First-principles data

tetragonal BaSrMo2O6 (No. 123), +2% (110) biaxial strain by PET-OMat-S (machine-learned potential) => average volume per atom 14.1 Å3/atom
orthorhombic TlGaSTe (No. 69), at p = 1 GPa by DFT (r2SCAN) => average volume per atom 25.9 Å3/atom
monoclinic SnGeSb8Se14 (No. 10) by rev-vdW-DF2 => average volume per atom 26.6 Å3/atom
wurtzite BP by DFT-PBEsol => average volume per atom 11.6 Å3/atom [experiment: BP (F-43m): volume 11.77 Å³/atom (diffraction)]
monoclinic Al7GaAs8 (No. 6) by DFT (LDA) => average volume per atom 22.4 Å3/atom
VNb3N4 (R-3m) by DFT-PBE => average volume per atom 10.3 Å3/atom
PbSiC2 (P3m1) by DFT (r2SCAN) => average volume per atom 14.1 Å3/atom
B2 CuZr by PET-OMat-S (machine-learned potential) => average volume per atom 17.4 Å3/atom
6H-SiC by RPBE => average volume per atom 10.6 Å3/atom [experiment: volume 10.36 Å³/atom (6-layer polytype, diffraction)]
rhombohedral VTaC2 (No. 166), +1% (0001) biaxial strain by DFT-PBE => average volume per atom 10.3 Å3/atom
monoclinic GeSi4C5 (No. 8), at p = 12 GPa by PET-OMat-S (machine-learned potential) => average volume per atom 10.2 Å3/atom
Pb4GeSn3 (P2) by PET-OMat-S (machine-learned potential) => average volume per atom 38.3 Å3/atom
TaWMo2 (Cmm2) by MACE-MPA-0 (machine-learned potential) => average volume per atom 16.4 Å3/atom
trigonal Sb2AlP3 (No. 156) by DFT-PBEsol => average volume per atom 26.8 Å3/atom
TiSi (Cmmm), -1.5% biaxial strain in the (001) plane by DFT (LDA) => average volume per atom 13.6 Å3/atom
tetragonal PbSnZr2O6 (No. 123) by DFT-PBEsol => average volume per atom 14.1 Å3/atom
orthorhombic IrRuGeSi (No. 31) by DFT-PBEsol => average volume per atom 14.1 Å3/atom
Fe3CoPdNi (Amm2), +1.5% uniaxial strain along [001] by MACE-MPA-0 (machine-learned potential) => average volume per atom 12.4 Å3/atom
monoclinic HfTiO4 (No. 12), +1.5% (001) biaxial strain by DFT-PBEsol => average volume per atom 13.4 Å3/atom
α-Li3N, -0.5% (0001) biaxial strain by AM05 => average volume per atom 11.3 Å3/atom [experiment: unstrained Li3N (P6/mmm): volume 11.36 Å³/atom (diffraction)]
monoclinic Ga4P3As (No. 8) by DFT (LDA) => average volume per atom 20.3 Å3/atom
tetragonal GeSiO4 (No. 113), -1.2% (100) biaxial strain by DFT-PBEsol => average volume per atom 8.6 Å3/atom
rhombohedral PbBi2ZrO6 (No. 146), R3 site ordering, fraction of unlike pairs = 80% by DFT (LDA) => average volume per atom 15.1 Å3/atom
tetragonal Zr2Si (No. 140), +1.5% (001) biaxial strain by DFT-PBEsol => average volume per atom 19.3 Å3/atom [experiment: unstrained Zr2Si (I4/mcm): volume 19.39 Å³/atom (diffraction)]